First-principles data

We ran phonons alone in PBEsol, at 300 K on BaPd₂Sn (P6₃/mmc, no. 194) and found that its electron mean free path at 300 K is 7.6 nm.
When ordered BaZr₀.₅Ti₀.₅O₃ (Fm-3m, no. 225) is calculated with HSE, the average volume per atom is 13.6 Å³ per atom.
Experimentally, HoAg2In (Fm-3m) has a volume of 20.47 Å³/atom (diffraction). When Heusler HoAg₂In is calculated with r²SCAN, the average volume per atom is 20.7 Å³ per atom.
We ran r2SCAN+rVV10 on KGe₂SbTe₄ (C2/m, no. 12) and found that its static dielectric constant κ is 96.3.
We ran r²SCAN on SrGeP₂ (I-42d, no. 122) and found that its magnetic moment per atom is 0.00 μ_B/atom.
When TiAl3-type NbGa₃ is calculated with isotropic Eliashberg theory in PBEsol, the isotropic Eliashberg T_c is 0.0 K.
We ran r²SCAN on Rb₂K₂BeAs₂ (R-3m, no. 166) and found that its calculated electronic band gap is 1.27 eV.
When D022 titanium trialuminide is calculated with GGA-PBEsol, the electron–phonon coupling constant times mean square phonon energy is 173 meV² and the logarithmically averaged phonon energy ħω_log is 29.9 meV.
When SrPtCd (Pnma, no. 62) is calculated with r²SCAN, the flat-surface solar absorptance is 44 %, the LSPR quality factor −ε′/ε″ (λ = 633 nm) is 0.18, the reflectance at 633 nm is 52 %, the daylight transmittance at a film thickness of 10 nm is 34 %, the reflectance difference between polarizations at 633 nm is 6 points and the mean interband contribution to Im ε between 800 and 2500 nm is 28.2.
When TiNbS₆ (Cm, no. 8) is calculated with HSE, the calculated electronic band gap is 0.61 eV.
As measured, AgO (monoclinic, P21/c) has a density of 7.713 g/cm³ (298 K, X-ray density). We ran r²SCAN on silver(I,III) oxide (AgO) (P6₂22, no. 180) and found that its crystal density is 7.93 g/cm3, its formation energy with respect to competing phases is 21 meV per atom, its cohesion energy is 2.99 eV/atom and its DOS(E_F) is 0.46 per eV per atom.
We ran r2SCAN+rVV10 on Hf₂Zr₂C₃Cl₂ (P-3m1, no. 164) and found that its average volume per atom is 15.6 Å³ per atom.